When KLi₂F₃ (space group Immm) is calculated with HSE06 hybrid DFT, the calculated direct gap Eg^dir is 9.53 eV.
We ran r2SCAN meta-GGA on CsCoF3 (space group R-3m) and found that its calculated direct gap Eg^dir is 1.74 eV.
When Mn₄AsCl₅ (space group I4₁/amd) is calculated with r²SCAN+U, the calculated direct gap Eg^dir is 2.77 eV.
When Cs₃MoO₃F₃ (space group R3) is calculated with HSE06 hybrid DFT, the calculated direct gap Eg^dir is 5.59 eV.
In the lab, LiCl (Fm-3m) shows a band gap of 9.4 eV. We ran HSE06 hybrid DFT on rock-salt lithium chloride (space group Fm3̄m) and found that its calculated direct gap Eg^dir is 7.78 eV.
We ran HSE06 hybrid DFT on K₆BeMoO₄F₆ (space group R3m) and found that its calculated direct gap Eg^dir is 6.57 eV.
When BaYMgO₂(BO₃) (space group P4bm) is calculated with HSE06 hybrid DFT, the calculated direct gap Eg^dir is 5.60 eV.